Relaxed structures from a DFT study of interstitial Au in PbSe (Fm-3m)

They can include metastable forms and reference structures, such as a clean host or a free molecule. Learned potentials proposed many of the starting structures, and made any amorphous part.

A periodic cell (AuPb27Se27, charge +1), relaxed in r2SCAN+rVV10:
55
Lattice="9.2109 0 -9.2109 0 9.2109 -9.2109 9.2109 9.2109 0" pbc="T T T"
Se 9.201 9.212 -15.357
Se 12.26 12.244 -15.377
Se 15.392 15.363 -15.374
Au 13.686 13.946 -13.922
Se 9.259 6.144 -12.282
Se 12.275 9.146 -12.288
Pb 9.207 9.214 -12.293
Pb 15.355 9.232 -12.281
Se 6.143 9.284 -12.281
Se 9.149 12.281 -12.286
Se 15.328 12.3 -12.31
Pb 18.402 12.271 -12.281
Se 12.257 15.378 -12.234
Pb 6.295 6.305 -12.134
Pb 12.129 12.125 -12.118
Se 12.287 6.152 -9.288
Se 6.138 12.279 -9.272
Se 9.207 3.082 -9.217
Se 6.141 6.143 -9.168
Pb 9.186 6.132 -9.236
Se 3.066 9.213 -9.222
Pb 6.131 9.213 -9.215
Se 9.209 9.208 -9.216
Pb 12.278 9.227 -9.236
Se 15.352 9.21 -9.218
Pb 18.416 9.221 -9.218
Pb 9.207 12.271 -9.214
Se 12.279 12.284 -9.151
Pb 15.354 12.271 -9.232
Se 9.21 15.362 -9.213
Pb 12.25 15.354 -9.209
Pb 12.033 6.394 -6.391
Pb 6.298 12.134 -6.285
Se 6.152 3.047 -6.173
Se 3.061 6.173 -6.151
Pb 3.058 9.215 -6.155
Pb 15.345 9.222 -6.155
Se 12.265 9.312 -6.159
Pb 9.208 15.356 -6.172
Pb 3.095 3.125 -6.116
Pb 9.198 3.066 -6.142
Pb 6.099 6.117 -6.143
Se 9.136 6.15 -6.139
Se 6.135 9.146 -6.149
Pb 9.185 9.228 -6.148
Se 9.271 12.284 -6.146
Se 3.04 3.052 -3.062
Pb 6.109 3.112 -3.102
Pb 3.07 6.118 -3.112
Pb 9.181 6.147 -3.066
Se 6.143 6.174 -3.068
Se 9.207 9.21 -3.073
Pb 12.27 9.226 -3.077
Pb 3.07 3.068 -0.015
Pb 6.149 6.147 -0.03

A periodic cell (AuPb27Se27, charge -1), relaxed in r2SCAN+rVV10:
55
Lattice="9.2109 0 -9.2109 0 9.2109 -9.2109 9.2109 9.2109 0" pbc="T T T"
Se 15.563 15.415 -15.579
Se 12.173 12.087 -15.458
Pb 15.375 18.38 -15.385
Se 9.222 9.239 -15.343
Au 13.84 13.949 -13.793
Pb 9.21 3.069 -12.263
Se 9.23 6.146 -12.287
Se 6.123 9.199 -12.297
Pb 9.213 9.217 -12.29
Se 12.269 9.178 -12.273
Se 9.178 12.277 -12.277
Pb 12.25 18.38 -12.26
Se 15.457 12.073 -12.181
Pb 12.174 12.216 -12.177
Pb 6.322 6.252 -12.101
Se 12.049 15.416 -12.077
Pb 9.21 0.033 -9.21
Pb 6.16 3.067 -9.215
Se 9.214 3.121 -9.211
Pb 12.28 3.071 -9.21
Se 6.137 6.148 -9.194
Pb 3.053 6.177 -9.181
Pb 9.217 6.166 -9.207
Se 12.284 6.153 -9.227
Se 3.08 9.242 -9.2
Pb 6.135 9.218 -9.209
Pb 12.288 9.213 -9.222
Se 15.353 9.239 -9.225
Se 9.216 9.264 -9.208
Se 6.147 12.278 -9.244
Pb 9.216 12.319 -9.205
Se 12.279 12.281 -9.187
Se 9.212 15.408 -9.211
Pb 12.123 6.218 -6.3
Pb 0.032 6.178 -6.159
Se 6.148 9.176 -6.152
Pb 6.243 12.216 -6.249
Se 6.127 3.009 -6.134
Pb 3.107 3.079 -6.105
Pb 9.21 3.069 -6.146
Se 3.119 6.081 -6.093
Pb 6.13 6.098 -6.126
Se 9.195 6.15 -6.138
Pb 3.073 9.173 -6.137
Pb 9.201 9.216 -6.136
Se 12.295 9.188 -6.128
Se 9.236 12.281 -6.141
Se 3.074 3.01 -3.086
Pb 6.105 3.084 -3.105
Pb 3.086 6.099 -3.081
Se 6.08 6.081 -3.131
Pb 6.128 9.168 -3.082
Se 9.197 9.239 -3.068
Pb 9.168 6.178 -3.049
Pb 6.163 6.177 -0.04

A periodic cell (AuPb27Se27, atomic moments summing to 0.5 μB), relaxed in r2SCAN+rVV10:
55
Lattice="9.2109 0 -9.2109 0 9.2109 -9.2109 9.2109 9.2109 0" pbc="T T T"
Se 9.207 9.234 -15.35
Se 12.234 12.187 -15.4
Se 15.459 15.365 -15.449
Au 13.706 13.954 -13.915
Se 9.249 6.146 -12.285
Pb 9.2 9.211 -12.294
Se 12.276 9.158 -12.288
Se 6.131 9.27 -12.292
Se 15.364 12.233 -12.273
Se 9.151 12.281 -12.283
Pb 18.412 12.278 -12.274
Se 12.182 15.372 -12.173
Pb 6.295 6.283 -12.131
Pb 12.131 12.147 -12.124
Se 12.289 6.157 -9.289
Se 6.141 12.281 -9.271
Se 9.209 3.095 -9.215
Se 6.139 6.147 -9.175
Pb 3.042 6.165 -9.206
Pb 9.183 6.154 -9.241
Se 3.073 9.236 -9.215
Pb 6.129 9.212 -9.223
Se 9.212 9.246 -9.212
Pb 12.277 9.231 -9.242
Se 15.348 9.232 -9.224
Pb 18.413 9.224 -9.22
Pb 9.209 12.297 -9.212
Se 12.278 12.286 -9.159
Pb 15.36 12.278 -9.223
Se 9.214 15.378 -9.209
Pb 12.026 6.369 -6.397
Pb 6.295 12.154 -6.287
Se 6.139 3.027 -6.161
Pb 0.005 6.166 -6.17
Pb 3.056 9.192 -6.155
Pb 15.357 9.194 -6.167
Pb 3.096 3.124 -6.114
Pb 9.196 3.072 -6.143
Se 3.073 6.145 -6.138
Pb 6.088 6.112 -6.132
Se 9.134 6.154 -6.135
Se 6.134 9.158 -6.148
Pb 9.18 9.231 -6.146
Se 12.275 9.294 -6.149
Se 9.263 12.285 -6.146
Se 3.051 3.03 -3.073
Pb 6.105 3.116 -3.107
Pb 3.08 6.111 -3.124
Se 6.128 6.153 -3.083
Pb 9.18 6.165 -3.057
Pb 6.138 9.209 -3.074
Se 9.2 9.232 -3.075
Pb 12.257 9.197 -3.067
Pb 3.071 3.072 -0.016
Pb 6.155 6.165 -0.032

A periodic cell (AuPb27Se27, charge +1), relaxed in r2SCAN+rVV10:
55
Lattice="9.2109 0 -9.2109 0 9.2109 -9.2109 9.2109 9.2109 0" pbc="T T T"
Se 9.223 9.212 -15.372
Se 12.286 12.266 -15.382
Se 15.363 15.324 -15.374
Pb 15.361 18.344 -15.42
Pb 9.213 6.193 -15.349
Pb 15.343 12.264 -15.271
Se 9.396 12.285 -12.487
Se 9.21 6.164 -12.295
Pb 12.243 6.186 -12.312
Se 6.119 9.208 -12.336
Pb 9.192 9.219 -12.308
Se 12.288 9.208 -12.305
Pb 12.395 12.267 -12.324
Se 15.406 12.269 -12.264
Se 12.29 15.327 -12.302
Pb 15.345 15.377 -12.314
Pb 12.246 18.349 -12.311
Au 7.688 12.261 -10.765
Se 9.179 3.048 -9.286
Pb 6.173 9.198 -9.264
Se 12.426 12.265 -9.255
Pb 15.392 12.265 -9.257
Pb 6.167 15.32 -9.262
Pb 12.19 3.071 -9.222
Se 6.164 6.148 -9.242
Se 12.297 6.122 -9.233
Pb 3.115 6.195 -9.243
Pb 9.228 6.178 -9.24
Pb 12.33 9.145 -9.245
Se 3.089 9.212 -9.234
Se 9.258 9.209 -9.206
Se 15.377 9.156 -9.248
Se 9.257 15.327 -9.202
Pb 9.224 18.375 -9.247
Se 5.975 12.25 -9.048
Pb 9.636 12.282 -8.83
Se 6.163 3.053 -6.287
Pb 9.242 3.069 -6.276
Se 3.083 6.098 -6.163
Se 9.223 6.122 -6.165
Pb 6.146 6.184 -6.203
Pb 12.288 6.151 -6.17
Pb 3.075 9.184 -6.178
Se 6.149 9.204 -6.163
Se 12.292 9.223 -6.163
Pb 12.297 12.27 -6.166
Pb 9.213 9.144 -6.147
Se 9.197 12.27 -6.043
Pb 5.743 3.045 -3.49
Se 2.95 3.058 -3.079
Se 6.122 6.115 -3.124
Pb 9.19 6.124 -3.088
Pb 6.133 9.148 -3.111
Se 9.211 9.178 -3.086
Pb 9.195 12.269 -3.078

A periodic cell (AuPb27Se27, charge +1), relaxed in r2SCAN+rVV10 with forces of up to 0.12 eV/Å left:
55
Lattice="9.2109 0 -9.2109 0 9.2109 -9.2109 9.2109 9.2109 0" pbc="T T T"
Pb 15.307 15.328 -18.372
Pb 9.208 6.167 -15.358
Pb 12.178 9.264 -15.38
Pb 15.271 12.365 -15.423
Pb 15.3 18.331 -15.387
Se 9.243 9.25 -15.284
Se 12.305 12.33 -15.307
Se 15.399 15.354 -15.324
Se 15.408 12.313 -12.406
Pb 15.315 15.369 -12.358
Pb 12.182 6.168 -12.252
Pb 9.144 9.238 -12.298
Pb 15.307 9.248 -12.313
Pb 12.161 12.304 -12.345
Pb 9.23 15.368 -12.268
Se 9.237 6.18 -12.224
Se 6.18 9.245 -12.236
Se 12.339 9.249 -12.228
Se 9.252 12.315 -12.23
Se 12.312 15.381 -12.214
Pb 15.17 11.901 -9.626
Se 6.195 6.362 -9.326
Se 9.221 3.086 -9.163
Pb 12.147 3.069 -9.25
Pb 9.188 6.161 -9.221
Se 15.394 9.11 -9.159
Se 3.108 9.225 -9.155
Pb 12.165 9.183 -9.238
Pb 6.08 9.351 -9.245
Se 6.203 12.339 -9.175
Pb 9.191 12.3 -9.237
Se 12.314 12.27 -9.183
Pb 12.263 15.365 -9.212
Se 12.306 6.144 -9.15
Se 9.238 9.239 -9.143
Se 9.266 15.384 -9.136
Au 6.333 4.594 -7.651
Pb 9.19 3.094 -6.165
Pb 9.21 9.256 -6.168
Pb 12.257 12.316 -6.179
Se 3.113 6.211 -6.06
Se 9.237 6.199 -6.053
Pb 12.185 6.181 -6.15
Se 12.323 9.261 -6.084
Se 6.191 9.378 -6.093
Se 9.284 12.325 -6.085
Se 6.217 2.876 -5.931
Pb 6.019 6.574 -5.72
Pb 12.227 9.227 -3.096
Pb 9.212 12.303 -3.117
Se 3.108 3.103 -3.019
Pb 6.079 3.107 -2.979
Se 9.249 9.243 -3.012
Se 6.178 6.169 -2.905
Pb 9.201 9.208 -0.027

A periodic cell (AuPb27Se27, atomic moments summing to 0.5 μB), relaxed in r2SCAN+rVV10:
55
Lattice="9.2109 0 -9.2109 0 9.2109 -9.2109 9.2109 9.2109 0" pbc="T T T"
Se 9.221 9.216 -15.373
Se 12.29 12.274 -15.377
Pb 12.258 15.349 -15.3
Se 15.34 15.357 -15.24
Pb 9.125 9.261 -12.356
Pb 12.236 12.248 -12.352
Se 9.072 6.146 -12.296
Se 6.132 9.25 -12.273
Se 12.257 9.214 -12.332
Se 15.341 12.242 -12.283
Se 9.212 12.277 -12.309
Pb 9.295 15.35 -12.342
Pb 15.302 15.345 -12.28
Se 12.322 15.352 -12.267
Se 6.097 6.133 -9.269
Pb 6.106 9.242 -9.26
Pb 12.247 9.18 -9.298
Pb 9.206 12.227 -9.276
Pb 15.32 12.253 -9.257
Pb 12.305 15.344 -9.281
Se 9.343 15.353 -9.263
Se 9.218 3.057 -9.24
Pb 9.107 6.128 -9.24
Se 3.098 9.245 -9.249
Se 9.225 9.214 -9.238
Se 15.394 9.21 -9.185
Se 12.299 12.233 -9.249
Se 6.18 12.269 -9.19
Se 12.066 6.13 -9.037
Pb 6.549 15.376 -8.83
Se 3.095 6.146 -6.305
Se 6.149 3.06 -6.153
Pb 9.179 3.068 -6.209
Pb 6.15 6.134 -6.248
Se 9.219 6.147 -6.172
Pb 9.165 9.21 -6.216
Se 12.293 9.225 -6.164
Pb 3.026 9.256 -6.25
Pb 15.31 9.262 -6.161
Pb 6.106 12.232 -6.162
Pb 12.244 12.235 -6.236
Se 9.217 12.282 -6.165
Pb 9.203 15.348 -6.189
Se 6.148 9.223 -6.148
Pb 2.646 6.168 -3.521
Se 6.343 6.141 -3.281
Se 3.044 3.075 -3.126
Pb 6.088 3.09 -3.113
Pb 6.077 9.188 -3.121
Se 9.211 9.225 -3.091
Pb 12.228 9.247 -3.146
Pb 9.143 12.232 -3.135
Au 4.592 6.069 -1.558
Pb 3.05 3.087 -0.079
Pb 9.205 9.26 -0.073

A periodic cell (AuPb27Se27, atomic moments summing to 0.5 μB), relaxed in r2SCAN+rVV10:
55
Lattice="9.2109 0 -9.2109 0 9.2109 -9.2109 9.2109 9.2109 0" pbc="T T T"
Pb 15.384 15.372 -18.399
Se 9.219 9.242 -15.373
Se 12.287 12.324 -15.37
Pb 9.246 6.212 -15.275
Pb 6.159 9.222 -15.319
Pb 12.316 9.25 -15.319
Pb 9.282 12.336 -15.321
Pb 15.386 12.309 -15.311
Pb 12.321 15.393 -15.331
Se 15.367 15.377 -15.349
Pb 9.315 9.15 -12.365
Se 9.264 12.297 -12.382
Se 9.225 6.119 -12.266
Pb 6.167 6.151 -12.274
Pb 12.33 6.166 -12.253
Pb 3.111 9.224 -12.289
Se 6.13 9.183 -12.303
Se 12.315 9.216 -12.288
Pb 12.343 12.312 -12.281
Se 15.355 12.291 -12.29
Pb 9.248 15.365 -12.269
Se 12.291 15.376 -12.281
Pb 9.258 3.071 -12.209
Pb 15.406 9.249 -12.241
Au 7.992 11.029 -10.326
Pb 9.225 0.084 -9.201
Pb 6.243 3.067 -9.175
Se 9.227 3.093 -9.217
Pb 12.292 3.125 -9.17
Se 6.169 6.12 -9.213
Pb 9.262 6.13 -9.175
Pb 3.165 6.209 -9.193
Se 12.306 6.19 -9.217
Se 9.303 9.08 -9.157
Se 3.044 9.236 -9.218
Pb 12.338 9.239 -9.203
Se 15.373 9.199 -9.209
Se 6.012 12.336 -9.16
Se 12.434 12.316 -9.247
Se 9.235 15.496 -9.203
Pb 6.025 9.111 -9.095
Pb 9.637 12.675 -8.82
Se 6.144 3.085 -6.157
Se 12.289 9.25 -6.15
Pb 3.162 3.106 -6.063
Se 3.084 6.186 -6.144
Pb 6.189 6.161 -6.103
Se 9.224 6.193 -6.125
Se 6.147 9.217 -6.117
Pb 9.236 9.243 -6.113
Se 9.194 12.322 -6.031
Se 3.063 3.085 -3.09
Pb 6.107 3.14 -3.124
Se 6.154 6.172 -3.072
Se 9.231 9.184 -3.064

A periodic cell (AuPb27Se27, charge -1), relaxed in r2SCAN+rVV10:
55
Lattice="9.2109 0 -9.2109 0 9.2109 -9.2109 9.2109 9.2109 0" pbc="T T T"
Se 9.454 9.164 -15.544
Pb 9.234 6.202 -15.354
Se 12.31 12.293 -15.357
Pb 12.266 15.334 -15.331
Se 15.35 15.354 -15.349
Au 7.542 10.596 -13.953
Pb 6.132 6.2 -12.253
Se 9.186 6.202 -12.298
Pb 12.285 6.159 -12.261
Se 12.278 9.219 -12.273
Pb 15.343 9.266 -12.307
Pb 12.281 12.294 -12.264
Pb 18.403 12.301 -12.301
Se 15.366 12.359 -12.297
Se 12.264 15.345 -12.288
Pb 9.316 9.211 -12.178
Se 9.297 12.481 -12.19
Se 5.94 9.164 -12.042
Se 15.355 9.208 -9.257
Pb 6.146 3.08 -9.206
Se 9.214 3.097 -9.225
Pb 3.082 6.125 -9.193
Se 6.136 6.12 -9.21
Se 12.269 6.104 -9.209
Pb 9.22 6.163 -9.203
Se 3.072 9.173 -9.195
Pb 6.126 9.193 -9.169
Se 9.215 9.219 -9.209
Pb 12.252 9.191 -9.241
Se 12.278 12.243 -9.204
Pb 3.073 12.268 -9.204
Se 6.13 12.297 -9.182
Pb 9.218 12.297 -9.206
Pb 6.149 15.342 -9.223
Se 9.197 15.342 -9.227
Pb 15.099 9.039 -6.399
Se 6.021 3.313 -6.253
Pb 9.322 3.144 -6.222
Se 9.213 6.184 -6.155
Pb 3.066 3.081 -6.126
Se 3.068 6.125 -6.141
Pb 6.16 6.2 -6.12
Pb 3.109 9.193 -6.143
Se 12.233 9.205 -6.13
Se 6.199 9.288 -6.073
Pb 9.175 9.266 -6.14
Pb 6.167 12.277 -6.113
Se 9.193 12.357 -6.123
Se 3.053 3.095 -3.062
Se 6.124 6.185 -3.068
Pb 9.215 6.201 -3.063
Se 9.153 9.291 -3.117
Pb 6.056 3.144 -2.963
Pb 12.245 9.208 -3.043
Pb 9.224 9.208 -0.027

A periodic cell (AuPb27Se27, charge -1), relaxed in r2SCAN+rVV10 with forces of up to 0.13 eV/Å left:
55
Lattice="9.2109 0 -9.2109 0 9.2109 -9.2109 9.2109 9.2109 0" pbc="T T T"
Se 9.218 9.179 -15.371
Se 12.29 12.269 -15.378
Se 15.367 15.358 -15.38
Pb 9.221 6.174 -15.35
Pb 15.342 12.272 -15.304
Se 9.44 12.271 -12.531
Se 9.201 6.18 -12.285
Pb 12.243 6.17 -12.316
Se 6.115 9.18 -12.344
Pb 9.202 9.233 -12.3
Se 12.281 9.18 -12.3
Pb 12.359 12.274 -12.329
Se 15.401 12.259 -12.263
Pb 18.388 12.271 -12.268
Pb 9.193 15.304 -12.305
Se 12.287 15.362 -12.301
Pb 15.334 15.352 -12.33
Au 7.691 12.262 -10.766
Se 9.186 3.063 -9.28
Se 6.176 6.171 -9.255
Se 15.388 9.142 -9.256
Pb 6.171 9.23 -9.253
Se 12.436 12.274 -9.257
Pb 15.412 12.264 -9.277
Pb 6.156 15.297 -9.263
Pb 12.219 3.061 -9.217
Pb 3.113 6.175 -9.235
Pb 9.229 6.167 -9.232
Se 12.307 6.15 -9.24
Se 3.091 9.178 -9.239
Se 9.261 9.192 -9.201
Pb 12.33 9.164 -9.235
Se 9.264 15.352 -9.196
Pb 9.235 18.389 -9.234
Se 5.93 12.262 -9.014
Pb 9.647 12.29 -8.815
Se 6.167 3.051 -6.298
Pb 9.236 3.06 -6.245
Pb 12.281 6.114 -6.177
Se 3.087 6.151 -6.159
Pb 6.14 6.167 -6.212
Se 9.216 6.151 -6.155
Pb 3.076 9.214 -6.172
Se 6.158 9.175 -6.173
Se 12.289 9.175 -6.168
Pb 15.35 9.151 -6.21
Pb 12.291 12.269 -6.167
Pb 9.218 9.161 -6.136
Se 9.2 12.274 -6.03
Pb 5.732 3.038 -3.509
Se 2.944 3.057 -3.079
Se 6.119 6.131 -3.127
Pb 6.128 9.162 -3.114
Se 9.202 9.151 -3.075
Pb 12.25 9.159 -3.109

A periodic cell (AuPb27Se27, charge +1), relaxed in r2SCAN+rVV10 with forces of up to 0.12 eV/Å left:
55
Lattice="9.2109 0 -9.2109 0 9.2109 -9.2109 9.2109 9.2109 0" pbc="T T T"
Pb 15.264 12.279 -15.367
Se 9.045 9.363 -15.302
Se 12.268 12.41 -15.297
Se 15.168 15.341 -15.287
Au 10.732 7.603 -15.179
Se 9.195 6.106 -12.266
Pb 12.195 6.122 -12.291
Pb 9.151 9.183 -12.281
Se 12.308 9.232 -12.256
Pb 18.339 12.233 -12.27
Se 9.214 12.262 -12.252
Pb 12.204 12.294 -12.252
Pb 15.24 15.331 -12.258
Se 6.144 9.203 -12.243
Pb 15.314 9.188 -12.225
Se 15.355 12.265 -12.233
Se 12.275 15.354 -12.199
Pb 12.196 3.076 -9.293
Pb 9.105 6.095 -9.33
Pb 15.229 6.124 -9.308
Pb 6.108 9.195 -9.274
Pb 12.219 9.21 -9.279
Pb 9.125 12.208 -9.302
Se 9.202 3.031 -9.169
Se 6.127 6.123 -9.163
Se 12.258 6.146 -9.182
Se 9.209 9.165 -9.187
Se 15.351 9.193 -9.166
Pb 18.365 9.175 -9.205
Se 12.268 12.284 -9.159
Pb 15.263 12.251 -9.235
Se 9.176 15.289 -9.169
Pb 12.18 15.342 -9.215
Se 3.082 9.234 -9.145
Se 6.131 12.27 -9.145
Pb 8.736 14.936 -6.304
Pb 9.125 3.146 -6.177
Pb 6.185 6.14 -6.176
Pb 12.158 6.186 -6.207
Pb 9.214 9.136 -6.151
Pb 3.443 9.604 -6.196
Pb 12.197 12.145 -6.165
Se 6.135 3.058 -6.094
Se 3.235 5.89 -6.067
Se 9.196 6.131 -6.074
Se 6.251 9.195 -6.097
Se 12.26 9.167 -6.095
Pb 15.224 9.191 -6.136
Se 9.204 12.137 -6.099
Pb 6.061 3.055 -3.111
Pb 9.131 6.117 -3.072
Se 3.071 3.065 -3.028
Se 6.133 6.127 -3.016
Se 9.228 9.197 -3.016
Pb 12.226 9.195 -3.031

A periodic cell (AuPb27Se27, atomic moments summing to 0.5 μB), relaxed in r2SCAN+rVV10:
55
Lattice="9.2109 0 -9.2109 0 9.2109 -9.2109 9.2109 9.2109 0" pbc="T T T"
Pb 18.396 15.348 -15.351
Se 9.211 9.217 -15.285
Se 12.278 12.261 -15.335
Pb 15.331 12.293 -15.341
Se 15.353 15.346 -15.328
Pb 15.321 18.409 -15.325
Pb 12.253 6.143 -12.284
Pb 6.12 6.167 -12.285
Se 9.216 6.227 -12.269
Se 6.154 9.234 -12.251
Se 12.223 9.223 -12.263
Pb 12.269 12.303 -12.286
Se 9.225 12.352 -12.281
Se 15.327 12.387 -12.286
Se 12.288 15.354 -12.265
Pb 12.294 18.416 -12.297
Pb 9.171 9.264 -12.245
Pb 6.155 12.26 -12.247
Au 16.858 10.627 -10.755
Pb 12.27 3.08 -9.207
Se 9.237 3.15 -9.172
Se 12.283 6.133 -9.2
Se 6.137 6.215 -9.19
Pb 9.197 6.163 -9.211
Pb 15.325 6.17 -9.195
Se 3.123 9.213 -9.199
Se 9.204 9.226 -9.201
Pb 12.255 9.196 -9.184
Pb 6.159 9.255 -9.23
Se 6.129 12.343 -9.182
Pb 9.164 12.259 -9.237
Se 12.222 12.293 -9.198
Se 9.211 15.311 -9.196
Pb 12.265 15.351 -9.221
Pb 5.972 3.215 -9.05
Se 15.254 9.215 -9.08
Pb 0.187 9.052 -9.014
Se 6.146 9.211 -6.178
Pb 9.22 9.203 -6.15
Se 9.214 12.293 -6.18
Se 6.138 3.083 -6.071
Pb 9.193 3.088 -6.14
Se 3.072 6.115 -6.126
Pb 6.122 6.136 -6.148
Se 9.208 6.138 -6.125
Pb 12.258 6.129 -6.149
Pb 3.059 9.199 -6.141
Se 12.28 9.191 -6.123
Pb 12.262 12.268 -6.14
Pb 5.919 9.043 -3.272
Pb 0.14 3.227 -3.213
Se 9.328 9.227 -3.157
Se 3.123 3.09 -3.058
Se 6.146 6.106 -3.051
Pb 9.208 6.182 -3.086

A periodic cell (AuPb27Se27, atomic moments summing to 0.5 μB), relaxed in r2SCAN+rVV10:
55
Lattice="9.2109 0 -9.2109 0 9.2109 -9.2109 9.2109 9.2109 0" pbc="T T T"
Pb 9.216 9.205 -18.402
Se 9.279 9.235 -15.447
Pb 9.19 6.174 -15.349
Se 12.308 12.315 -15.338
Pb 15.335 12.273 -15.333
Se 15.351 15.352 -15.318
Au 7.904 10.494 -13.501
Pb 6.115 6.171 -12.262
Se 12.397 9.213 -12.288
Pb 15.4 9.25 -12.252
Pb 12.278 12.288 -12.306
Se 12.295 15.34 -12.26
Se 9.224 6.05 -12.24
Se 5.997 9.214 -12.167
Se 15.352 12.34 -12.237
Se 9.27 12.406 -12.205
Pb 12.252 18.405 -12.248
Pb 9.581 8.901 -11.9
Se 9.203 3.083 -9.235
Pb 12.239 3.074 -9.213
Se 6.129 6.147 -9.172
Pb 9.177 6.113 -9.151
Se 12.275 6.134 -9.186
Pb 15.328 6.156 -9.189
Se 3.048 9.207 -9.201
Pb 6.113 9.219 -9.159
Se 15.33 9.229 -9.205
Se 6.126 12.311 -9.152
Pb 9.163 12.298 -9.194
Se 12.269 12.28 -9.19
Pb 15.299 12.311 -9.198
Se 9.201 15.344 -9.173
Pb 12.25 15.352 -9.214
Se 9.178 9.213 -9.08
Pb 12.31 9.217 -9.15
Pb 9.26 3.182 -6.264
Pb 15.233 9.155 -6.229
Pb 12.255 12.31 -6.174
Se 6.128 3.142 -6.117
Se 3.071 6.152 -6.118
Pb 6.107 6.164 -6.138
Se 9.21 6.207 -6.1
Pb 12.257 6.156 -6.129
Pb 3.081 9.219 -6.141
Se 6.136 9.236 -6.103
Se 12.248 9.236 -6.134
Pb 9.197 9.25 -6.064
Se 9.218 12.348 -6.115
Pb 3.089 6.114 -3.078
Pb 9.195 6.168 -3.053
Pb 9.157 12.239 -3.096
Se 3.015 3.083 -3.05
Pb 5.962 3.192 -2.97
Se 6.151 6.2 -3.033
Se 9.199 9.22 -3.048

A periodic cell (AuPb27Se27, charge -1), relaxed in r2SCAN+rVV10 with forces of up to 0.12 eV/Å left:
55
Lattice="9.2109 0 -9.2109 0 9.2109 -9.2109 9.2109 9.2109 0" pbc="T T T"
Au 13.691 13.645 -17.005
Pb 9.214 6.15 -15.351
Se 9.219 9.197 -15.334
Pb 12.262 9.249 -15.331
Pb 9.178 12.264 -15.321
Se 15.469 15.538 -15.239
Se 12.086 12.214 -15.079
Pb 6.134 6.148 -12.283
Se 9.232 6.096 -12.262
Pb 12.263 6.152 -12.288
Se 6.158 9.192 -12.279
Pb 9.203 9.186 -12.282
Se 12.302 9.192 -12.26
Pb 15.337 9.219 -12.296
Se 9.234 12.241 -12.257
Pb 6.166 12.261 -12.314
Se 15.378 12.279 -12.266
Pb 12.27 12.251 -12.228
Se 12.296 15.359 -12.239
Se 6.406 12.216 -9.404
Se 12.179 6.398 -9.315
Pb 6.115 3.116 -9.207
Se 9.18 3.069 -9.171
Pb 3.087 6.116 -9.195
Pb 9.2 6.149 -9.225
Se 6.145 6.203 -9.182
Se 3.103 9.209 -9.181
Se 9.23 9.193 -9.185
Pb 18.392 9.189 -9.215
Pb 6.158 9.253 -9.234
Pb 12.281 9.272 -9.21
Se 15.381 9.254 -9.204
Pb 9.268 12.248 -9.229
Se 9.25 15.36 -9.193
Se 12.366 12.358 -9.126
Pb 6.13 0.053 -6.151
Pb 3.076 3.11 -6.17
Se 6.106 3.124 -6.173
Pb 6.101 6.138 -6.182
Pb 9.198 9.211 -6.151
Se 9.21 6.149 -6.119
Se 3.104 6.199 -6.14
Pb 12.204 6.192 -6.056
Se 6.142 9.246 -6.146
Se 12.287 9.249 -6.115
Se 9.227 12.28 -6.119
Pb 6.252 12.257 -6.032
Se 3.103 3.065 -3.105
Se 6.161 6.15 -3.074
Pb 9.198 6.116 -3.083
Se 9.228 9.17 -3.053
Pb 12.275 9.182 -3.103
Pb 9.179 12.253 -3.091
Pb 2.824 2.891 -0.251
Pb 6.231 6.198 -0.093

A periodic cell (AuPb27Se27, charge -1), relaxed in r2SCAN+rVV10 with forces of up to 0.16 eV/Å left:
55
Lattice="9.2109 0 -9.2109 0 9.2109 -9.2109 9.2109 9.2109 0" pbc="T T T"
Pb 12.283 12.273 -18.36
Se 9.268 9.133 -15.374
Pb 9.31 12.259 -15.389
Se 12.28 12.256 -15.392
Se 15.405 15.35 -15.359
Pb 6.24 9.154 -15.335
Pb 15.323 12.254 -15.327
Pb 12.341 15.373 -15.327
Se 9.207 12.257 -12.399
Pb 12.305 12.26 -12.353
Se 9.225 6.139 -12.289
Pb 9.243 9.147 -12.297
Se 6.151 9.167 -12.29
Se 12.29 9.169 -12.27
Pb 6.14 12.259 -12.292
Se 15.34 12.26 -12.292
Pb 15.365 15.308 -12.287
Se 12.291 15.354 -12.258
Pb 9.194 3.051 -12.211
Pb 12.297 6.167 -12.235
Pb 3.105 9.157 -12.218
Pb 8.856 12.276 -9.594
Se 12.562 12.258 -9.454
Se 9.204 9.168 -9.252
Se 9.295 3.038 -9.166
Pb 6.263 3.051 -9.229
Se 6.168 6.139 -9.214
Pb 9.236 6.136 -9.221
Se 12.3 6.166 -9.183
Pb 15.351 6.159 -9.214
Se 3.086 9.139 -9.187
Pb 0.049 9.175 -9.201
Pb 6.162 9.155 -9.196
Pb 12.327 9.235 -9.17
Se 15.374 9.164 -9.221
Se 6.057 12.255 -9.222
Se 9.21 15.331 -9.246
Pb 12.301 15.291 -9.19
Au 10.849 12.187 -7.624
Se 6.339 3.049 -6.203
Se 9.272 6.159 -6.157
Se 6.183 9.161 -6.152
Pb 9.27 15.283 -6.152
Se 3.152 6.126 -6.093
Pb 6.225 6.162 -6.138
Pb 3.148 9.175 -6.104
Pb 9.294 9.226 -6.13
Se 12.354 9.173 -6.102
Se 9.012 12.248 -5.911
Pb 3.578 3.098 -5.656
Se 6.16 6.142 -3.07
Pb 9.227 6.163 -3.108
Pb 6.173 9.208 -3.059
Se 9.22 9.168 -3.081
Se 3.01 3.054 -2.901
